CuMnO3 [P-1] was studied in r²SCAN, where its largest atomic magnetic moment equals 2.43 Bohr magnetons, its saturation magnetic polarisation Js equals 0.48 T and its E(lowest non-FM order) − E(FM) equals 15 meV per magnetic atom. Within r²SCAN, Co₂₃Zr₆ [No. 225] is found to have a largest atomic magnetic moment of 2.15 Bohr magnetons, a saturation magnetic polarisation Js of 1.02 T, an absolute value of the spin polarization at EF of 23 % and an E(lowest non-FM order) − E(FM) of 54 meV per magnetic atom. Within r²SCAN, CoCrGa₂ [No. 225] is found to have a largest atomic magnetic moment of 3.09 Bohr magnetons, a saturation magnetic polarisation Js of 0.72 T, an absolute value of the spin polarization at EF of 37 % and an E(lowest non-FM order) − E(FM) of 141 meV per magnetic atom. Within revTPSS, CoFeP [No. 62] is found to have a largest atomic magnetic moment of 1.70 Bohr magnetons, a saturation magnetic polarisation Js of 0.75 T, an absolute value of the spin polarization at EF of 31 % and an E(lowest non-FM order) − E(FM) of 99 meV per magnetic atom. Within r²SCAN+U+rVV10, CrMgO₁₂P₃Ti [No. 161] (remark: the magnetic order is undecided) is found to have a largest atomic magnetic moment of 2.38 Bohr magnetons, a saturation magnetic polarisation Js of 0.16 T and an E(lowest non-FM order) − E(FM) of 0.0 meV per magnetic atom. F₄₈GaIr₇Mg₈ [No. 148] was studied in r²SCAN (remark: the magnetic order is undecided), where its largest atomic magnetic moment equals 0.58 Bohr magnetons, its saturation magnetic polarisation Js equals 0.12 T, its absolute value of the spin polarization at EF equals 100 % and its E(lowest non-FM order) − E(FM) equals 1 meV per magnetic atom. Within r²SCAN, GaIr₃Pu₂ [No. 166] (remark: the magnetic order is undecided) is found to have a largest atomic magnetic moment of 4.78 Bohr magnetons, a saturation magnetic polarisation Js of 1.07 T and an absolute value of the spin polarization at EF of 75 %. Within r²SCAN, Bi8CoV7O32 [P1] is found to have a largest atomic magnetic moment of 2.15 Bohr magnetons, a saturation magnetic polarisation Js of 0.00 T and an E(lowest non-FM order) − E(FM) of -4 meV per magnetic atom. Experiment gives NiO3Ti (R-3) an ordered moment of 2.25 μB (powder, for Ni, neutron diffraction) and a saturation moment per atom of 0.446 μB (in a saturating field, 1.5 K, pulsed-field magnetisation). ilmenite-type NiO₃Ti was studied in r²SCAN, where its largest atomic magnetic moment equals 1.62 Bohr magnetons, its saturation magnetic polarisation Js equals 0.00 T and its E(lowest non-FM order) − E(FM) equals -5 meV per magnetic atom. Within r²SCAN+rVV10, Bi₈Ga₁₅P₈Zr [No. 5] (remark: the magnetic order is undecided) is found to have a largest atomic magnetic moment of 0.42 Bohr magnetons, a saturation magnetic polarisation Js of 0.01 T and an E(lowest non-FM order) − E(FM) of 0.0 meV per magnetic atom. Within r²SCAN, Y13Mg2 [P-1] is found to have a largest atomic magnetic moment of 0.37 Bohr magnetons, a saturation magnetic polarisation Js of 0.00 T, an absolute value of the spin polarization at EF of 0.00 % and an E(lowest non-FM order) − E(FM) of -17 meV per magnetic atom. GaNV₃ [No. 63] was studied in r²SCAN (remark: the magnetic order is undecided), where its largest atomic magnetic moment equals 0.51 Bohr magnetons, its saturation magnetic polarisation Js equals 0.00 T, its absolute value of the spin polarization at EF equals 0.00 % and its E(lowest non-FM order) − E(FM) equals -4 meV per magnetic atom. Within r²SCAN, Rh3Cu5 [R-3m] (remark: the magnetic order is undecided) is found to have a largest atomic magnetic moment of 0.30 Bohr magnetons, a saturation magnetic polarisation Js of 0.11 T, an absolute value of the spin polarization at EF of 32 % and an E(lowest non-FM order) − E(FM) of 3 meV per magnetic atom. HfO₄V [No. 13] was studied in r²SCANh (remark: the magnetic order is undecided), where its largest atomic magnetic moment equals 0.77 Bohr magnetons, its saturation magnetic polarisation Js equals 0.00 T and its E(lowest non-FM order) − E(FM) equals -1 meV per magnetic atom. NiAs-type VP [P63/mmc] was studied in r²SCAN+rVV10, where its largest atomic magnetic moment equals 1.09 Bohr magnetons, its saturation magnetic polarisation Js equals 0.00 T, its absolute value of the spin polarization at EF equals 0.00 % and its E(lowest non-FM order) − E(FM) equals -47 meV per magnetic atom. Within r²SCAN, Fe₂Zn [No. 69] is found to have a largest atomic magnetic moment of 2.84 Bohr magnetons, a saturation magnetic polarisation Js of 1.69 T, an absolute value of the spin polarization at EF of 49 % and an E(lowest non-FM order) − E(FM) of 9 meV per magnetic atom. In the lab, Y2Ni7 (R-3m) shows an ordered moment of 0.06 μB (polycrystal, for Ni, 4 K, SQUID magnetisation at 50 kOe) and a saturation moment per atom of 0.06244 μB (3-layer polytype, polycrystal, 5 K, magnetisation to 9 T). Within r²SCAN, Y2Ni7 [R-3m] (remark: the magnetic order is undecided) is found to have a largest atomic magnetic moment of 0.48 Bohr magnetons, a saturation magnetic polarisation Js of 0.16 T, an absolute value of the spin polarization at EF of 41 % and an E(lowest non-FM order) − E(FM) of 2 meV per magnetic atom. RuNbO4 [I41md] was studied in r²SCAN, where its largest atomic magnetic moment equals 0.59 Bohr magnetons, its saturation magnetic polarisation Js equals 0.17 T, its absolute value of the spin polarization at EF equals 100 % and its E(lowest non-FM order) − E(FM) equals 4 meV per magnetic atom. FeMo₂O₈Tl [No. 147] was studied in r²SCAN+U+rVV10, where its largest atomic magnetic moment equals 4.03 Bohr magnetons, its saturation magnetic polarisation Js equals 0.00 T and its E(lowest non-FM order) − E(FM) equals -4 meV per magnetic atom. beta-Al₉Mn₃Si was studied in r²SCAN, where its largest atomic magnetic moment equals 1.95 Bohr magnetons, its saturation magnetic polarisation Js equals 0.33 T, its absolute value of the spin polarization at EF equals 5 % and its E(lowest non-FM order) − E(FM) equals 7 meV per magnetic atom. Within r²SCANh, AsBiCoO₅ [No. 2] is found to have a largest atomic magnetic moment of 2.59 Bohr magnetons, a saturation magnetic polarisation Js of 0.00 T and an E(lowest non-FM order) − E(FM) of -4 meV per magnetic atom. Cd₈Cu₁₅S₁₆Sn₈Te₁₆Ti [No. 1] was studied in r²SCAN+rVV10 (remark: the magnetic order is undecided), where its largest atomic magnetic moment equals 0.72 Bohr magnetons, its saturation magnetic polarisation Js equals 0.01 T and its E(lowest non-FM order) − E(FM) equals 0.0 meV per magnetic atom. Within r²SCAN, Fe4Zn [I4/m] is found to have a largest atomic magnetic moment of 2.82 Bohr magnetons, a saturation magnetic polarisation Js of 2.04 T, an absolute value of the spin polarization at EF of 48 % and an E(lowest non-FM order) − E(FM) of 87 meV per magnetic atom. Ti2NiB2 [Cmmm] was studied in r²SCAN (remark: the magnetic order is undecided), where its largest atomic magnetic moment equals 0.23 Bohr magnetons, its saturation magnetic polarisation Js equals 0.00 T, its absolute value of the spin polarization at EF equals 0.00 % and its E(lowest non-FM order) − E(FM) equals -3 meV per magnetic atom. CuMnS₄Zr [No. 74] was studied in r²SCAN, where its largest atomic magnetic moment equals 3.87 Bohr magnetons, its saturation magnetic polarisation Js equals 0.35 T, its absolute value of the spin polarization at EF equals 99 % and its E(lowest non-FM order) − E(FM) equals 7 meV per magnetic atom. CoFe₄Ga₂ [No. 166] was studied in r²SCAN, where its largest atomic magnetic moment equals 2.69 Bohr magnetons, its saturation magnetic polarisation Js equals 1.57 T, its absolute value of the spin polarization at EF equals 43 % and its E(lowest non-FM order) − E(FM) equals 81 meV per magnetic atom. VMo2O6 [P42/mnm] was studied in r²SCAN+U, where its largest atomic magnetic moment equals 1.14 Bohr magnetons, its saturation magnetic polarisation Js equals 0.59 T, its absolute value of the spin polarization at EF equals 100 % and its E(lowest non-FM order) − E(FM) equals 17 meV per magnetic atom. Ba₄O₈PdTa [No. 65] was studied in r²SCAN, where its largest atomic magnetic moment equals 0.58 Bohr magnetons, its saturation magnetic polarisation Js equals 0.00 T and its E(lowest non-FM order) − E(FM) equals -42 meV per magnetic atom. Ce₂O₂Te [No. 139] was studied in r²SCAN, where its largest atomic magnetic moment equals 0.92 Bohr magnetons, its saturation magnetic polarisation Js equals 0.22 T and its E(lowest non-FM order) − E(FM) equals 2 meV per magnetic atom. Mo₂O₁₂Y₅ [No. 5] was studied in r²SCAN+U, where its largest atomic magnetic moment equals 0.71 Bohr magnetons, its saturation magnetic polarisation Js equals 0.05 T and its E(lowest non-FM order) − E(FM) equals 116 meV per magnetic atom. MnO₈Pd₂Zn₂ [No. 12] was studied in r²SCAN+U, where its largest atomic magnetic moment equals 2.66 Bohr magnetons, its saturation magnetic polarisation Js equals 0.00 T and its E(lowest non-FM order) − E(FM) equals -1 meV per magnetic atom. GdSb₂Th [No. 166] was studied in r²SCAN+rVV10, where its largest atomic magnetic moment equals 7.09 Bohr magnetons, its saturation magnetic polarisation Js equals 0.00 T, its absolute value of the spin polarization at EF equals 0.00 % and its E(lowest non-FM order) − E(FM) equals -5 meV per magnetic atom.